Formula  Space group  Theory  Bulk modulus [GPa]  lab value
monoclinic Ge₄SSe₂Te  No. 6  rev-vdW-DF2  29  -
trigonal AsClTi  No. 156  PET-MAD-S 1.6+D3(BJ) (machine-learned potential)  40  -
zinc-blende SZn  No. 216  DFT-PBE  70  bulk modulus 75 GPa (zincblende)
cubic Hg₃PbS₄ (mercury lead sulfide)  No. 221  PET-OMat-S (machine-learned potential)  62  -
orthorhombic LiN₃Na₂O₆  No. 44  DFT-PBEsol  30  -
AlGa3Sb4  P-43m  PET-OMat-S (machine-learned potential)  47  -
rhombohedral Sc₅Ga₃O₁₂ (scandium gallium oxide)  No. 146  MACE-MPA-0 (machine-learned potential)  168  -
rhombohedral Ga₂ScAlO₆ (gallium scandium aluminum oxide)  No. 146  MACE-MPA-0 (machine-learned potential)  188  -
tetragonal intermetallic Pt₂NiCu₉  No. 123  MACE-MPA-0 (machine-learned potential)  153  -
CuAu-ordered AlGaAs2  P-4m2  DFT-PBEsol  72  -
monoclinic GeI₂Y₂  No. 12  PBE+D3(BJ)  27  -
tetragonal MgGaN (magnesium gallium nitride)  No. 129  DFT-PBEsol  112  -
K2Na4MnCl8  I4/mmm  PET-OMat-S (machine-learned potential)  19  -
SnGe  F-43m  DFT-r2SCAN  55  -
Ba2SnTiO6  P4/mmm  rigid-ion Morse (force field)  158  -
Ru2Ni3Si10  Immm  PET-OMat-S (machine-learned potential)  155  -
tetragonal ScInN₂ (scandium indium nitride)  No. 123  DFT-r2SCAN  199  -
zinc-blende HgSe  No. 216  PET-MAD-S 1.6 (machine-learned potential)  46  bulk modulus 51.66 GPa (ultrasonic elastic constants)
cubic intermetallic Zr₄NiPd₃Sn₄  No. 215  DFT-r2SCAN  129  -
tetragonal TaNbC₂ (tantalum niobium carbide)  No. 123  revPBE  307  -
trigonal In₃PSb₂  No. 156  DFT-PBEsol  48  -
orthorhombic CsSrCl₃ (cesium strontium chloride)  No. 63  PET-MAD-S 1.6 (machine-learned potential)  19  -
orthorhombic GeSi₃W₂  No. 39  MACE-MPA-0 (machine-learned potential)  271  -
zinc-blende AlN  -  SevenNet-l3i5 (machine-learned potential)  205  AlN (wurtzite, P63mc): bulk modulus 210 GPa (derived from measured elastic constants)
MgO  F-43m  rigid-ion Morse (force field)  121  MgO (Fm-3m): bulk modulus 163 GPa (300 K, adiabatic)
monoclinic intermetallic RhCu₂Ag  No. 10  PET-OMat-S (machine-learned potential)  146  -
rhombohedral PbZnSe₂ (lead zinc selenide)  No. 160  PET-MAD-S 1.6+D3(BJ) (machine-learned potential)  24  -
cubic ZnCdIn₄O₈ (zinc cadmium indium oxide)  No. 216  DFT-PBE  129  -
orthorhombic SrZrAl₂Ge₂ (strontium zirconium aluminum germanide)  No. 44  PET-OMAD-S (machine-learned potential)  76  -
AgBr  F-43m  AM05  32  AgBr (Fm-3m): bulk modulus 40.6 GPa
orthorhombic Al₂GeSiY₂  No. 38  SevenNet-0 (machine-learned potential)  80  -
Hf2ZrW3N6  P3  MACE-MPA-0 (machine-learned potential)  243  -